Simulation summary

| crystal | symmetry | system | measured | theory | remark | theoretical energy gap [eV] |
|---|---|---|---|---|---|---|
| InGa2P2Sb | Cm | - | - | GW (G0W0 from r2SCAN) | - | 0.8 |
| Ti2TaNbC3(11-20) | R3m | 4.6 Å thin film | - | DFT (r2SCAN) | - | 0.0 |
| CuInSn2 | P4/mmm | - | - | DFT (r2SCAN) | - | 0.0 |
| Cs2Ba2AsSb | P4mm | - | - | DFT-PBEsol | - | 0.9 |
| MgY2Cu2 | P4/mbm | (100) surface, 7.6 Å film | - | HISS+SOC | - | 0.0 |
| ScNi2Ga(110) | Fm-3m | 10.5 Å thin film | - | HSE12s | - | 0.0 |
| Ni5Ge(100) | C2/m | 3.7 Å thin film | - | r2SCAN+rVV10 | - | 0.0 |
| MnIr4(001) | I4/m | 3.8 Å thin film | - | PBEsol+DMFT | not the ground state | 0.0 |
| LaY3Hf2Zr2O14 | C2/m | - | - | PBE0 | - | 5.6 |
| NbSeS | Cm | - | - | HSE06+D3(BJ) | - | 0.0 |
| Ni2ZnAl2 | P-3m1 | - | - | hybrid DFT (HSE06) | - | 0.0 |
| ScAg8Zn2(110) | C2/m | 7.9 Å thin film | - | hybrid DFT (HSE06) | - | 0.0 |
| Ti2Au3(100) | P4/nmm | 10.1 Å thin film | - | DFT (r2SCAN) | - | 0.0 |
| Rb2TlFeO4 | I-4 | - | - | GW (G0W0 from r2SCAN) | not the ground state | 1.5 |
| PdNiGe | P4/nmm | - | - | MS-PBEl | - | 0.0 |
| SrMgPd2Ga | I-4m2 | - | - | HISS+SOC | - | 0.0 |
| Cu2CoIrS4 | Pm | - | - | DFT-PBEsol | - | 0.4 |
| IrAg2CuAl4(11-20) | P3m1 | 10.5 Å thin film | - | DFT-PBEsol | - | 0.0 |
| TiAgAl3 | P3m1 | - | - | OFR2 | - | 0.0 |
| BaZnCl4(001) | Pbcn | 10.2 Å thin film | - | hybrid DFT (HSE06) | - | 6.2 |
| PdTeI2 | P21/m | sheet, 2 layers | - | HSE06+D3(BJ) | - | 0.4 |
| Ba5Mg(110) | P4/mmm | 6.1 Å thin film | - | HISS | - | 0.0 |
| ZrTiMoPd | F-43m | (110) surface, 4.5 Å film | - | r2SCAN+SOC | - | 0.0 |
| monoclinic FeAsO4 | P21/c | (001) surface, 11.0 Å film | - | HISS | not the ground state | 1.6 |
| Cs2PbGeSb2 | Cm | - | - | revTPSS | - | 0.3 |
| ruthenium monosulfide (RuS) | P4/nmm | free-standing 2D crystal, 4-layer | - | HSE06+D3(BJ) | - | 0.0 |
| MgNiP(100) | P4/nmm | 11.3 Å thin film | - | PBEsol+DMFT | - | 0.0 |
| TaSe4 | P4/mcc | - | - | hybrid DFT (HSE06) | - | 0.0 |
| palladium selenite (PdSeO3) | C2/m | free-standing 2D crystal, 3-layer | PdSeO3 (P21/m): optical gap 2.71 eV (nanostructure, 2 layers, UV-vis absorption) | rVV10 | - | 0.6 |
| Tl2NiBr4 | P4/mmm | - | - | PBE0 | - | 3.2 |
| GaBNP(11-20) | P3m1 | 7.9 Å thin film | - | HSE12s+SOC | - | 2.2 |
| SnPtO4 | Cmmm | (010) surface, 9.9 Å film | - | HISS+SOC | - | 1.2 |